At the GFN1-xTB (tight binding) level, Sn3Si5 (P-43m) (+1.2% uniaxial strain along [111]) shows a strain energy per atom of 0.904 meV atom⁻¹ and a uniaxial stress (tension positive) of 0.917 GPa.

According to MACE-MPA-0 (machine-learned potential), PdPtFeMn (Cmmm, orthorhombic) has an atomic volume of 14.6 Å3/atom.

At the SevenNet-0 (machine-learned potential) level, SnInZn3Ag3 (Pm, monoclinic) shows a wavenumber of the lowest-lying optical phonon at the Brillouin zone centre (negative if imaginary) of 21.15 1/cm.

According to PET-MAD-S 1.6 (machine-learned potential), Heusler Ga2RhLi has an atomic volume of 13.6 Å3/atom. In the lab, Ga2RhLi (Fm-3m) shows a volume of 13.55 Å³/atom (diffraction).

According to vdW-DF-cx, Ga2BaH2 (P-3m1, trigonal) ([0001] axis strained uniaxially by +3%) has an atomic volume of 17.5 Å3/atom. Experimentally, unstrained Ga2BaH2 (P-3m1) has a volume of 17.40 Å³/atom (diffraction).

At the PBEsol level, TiWO4 (Cmmm, orthorhombic) shows a wavenumber of the lowest-lying optical phonon at the Brillouin zone centre (negative if imaginary) of 67.19 1/cm.

According to PET-OMAD-S+D3(BJ) (machine-learned potential), Ga3PAsSb (Imm2, orthorhombic) (remark: without LO-TO splitting) has a highest Γ-point phonon frequency of 338 1/cm.

According to PBE, Li2TaNbS6 (R3) has a calculated energy band gap of 1.14 eV.